Calculated properties

Formula	Symmetry	System	Functional	Remark	Result	experiment
Bi2GaTl	#123	-1.6% uniaxial strain along [100]	GGA-PBE	-	DOS within ~0.2 eV of EF 0.475 states/eV per atom; uniaxial normal stress (compression negative) -0.281 GPa	-
Nb2TaTiN4	#156	+3% biaxial strain in the (0001) plane	PET-MAD-S 1.6 (machine-learned potential)	-	average volume per atom 11 Å^3/atom	-
MoWNb2	#25	at 16 GPa	WC	-	DOS within ~0.2 eV of EF 0.536 states/eV per atom	-
C14 Laves phase ThMn2	P63/mmc	+3% shear strain between [0001] and [1-100]	r2SCAN meta-GGA	-	magnetic moment per atom 2.1 μ_B/atom	-
PbGeNAs	P3m1	-	DFT-LDA	-	ΔHf 0.0 eV atom⁻¹	-
NbTa5C6	#12	-	r2SCAN meta-GGA	-	shortest C–neighbor distance in the first coordination shell 2.216 Å; first-shell C bond distance (max.) 2.256 Å	-
InTe	I4/mcm	-	GGA-PBEsol	-	lattice constant a 8.309 Å; c-axis lattice parameter 7.045 Å; mass per unit volume 6.622 g/cc; average distance from each atom to its closest neighbor 2.998 Å	a = 8.437, c = 7.139 Å (TlSe type, tetragonal), density 6.29 g/cm³ (298 K)
rutile-type SiO2	-	+1.5% uniaxial strain along [100]	GGA-PBEsol	without LO-TO splitting	ω_max(Γ) 916 cm^-1	unstrained SiO2 (rutile (stishovite), P42/mnm): highest zone-centre phonon 967 cm⁻¹ (Raman scattering)